r2SCAN-L gives PtPd₂ (space group P3̄m1) a volume of 15.4 Å3/atom. GGA-PBEsol gives Ba₂CuAu (space group P6₃/mmc) a density of states N(E) averaged over approximately EF ± 0.2 eV of 0.661 states/eV per atom. PET-MAD-S 1.6 (machine-learned potential) predicts that ScCd₂ (space group P6/mmm) has a c44 of 25.28 GPa, a Poisson's ratio from the Hill-averaged bulk and shear moduli of 0.279, a speed of sound (longitudinal, polycrystalline) of 3.988 km s⁻¹, a shear sound speed (polycrystalline) of 2.208 km s⁻¹ and a Debye temperature (elastic) of 263.9 K. GGA-PBEsol gives Cs₂KLa₃TeSe₅ (space group Cm) a volume of 35.1 Å3/atom. WC gives CsInS₂ (space group I4̄m2) (remark: without LO-TO splitting) an ω_max(Γ) of 290 cm^-1. In experiments on unstrained BaS2 (C2/c), the volume is 29.04 Å³/atom (diffraction). MACE-MPA-0+D3(BJ) (machine-learned potential) gives BaS₂ (space group Immm) (+3.6% (010) biaxial strain) a volume of 31.9 Å3/atom. PET-OMAD-S (machine-learned potential) gives YBS3 (space group C2/m) a ΔEf of -1.22 eV/atom. r2SCAN meta-GGA gives ZrMo₂NbN₄ (space group P4/mmm) (lattice fixed to that of ZrTi₂NbN₄) a density of states N(E) averaged over approximately EF ± 0.2 eV of 0.616 states/eV per atom. r2SCAN meta-GGA predicts that Pd5InSe (space group P4/mmm) has a density of states N(E) averaged over approximately EF ± 0.2 eV of 0.451 states/eV per atom. DFT-LDA gives Ba₃SrN₄I₂ (space group P1) a volume of 24.3 Å3/atom. r2SCAN+rVV10 gives TiSe (space group P4/mmm) a density of states N(E) averaged over approximately EF ± 0.4 eV of 0.529 states/eV per atom. DFT-LDA predicts that Mo₂Co₅NiAl₄ (space group I4/mmm) has a density of states N(E) averaged over approximately EF ± 0.4 eV of 0.660 states/eV per atom.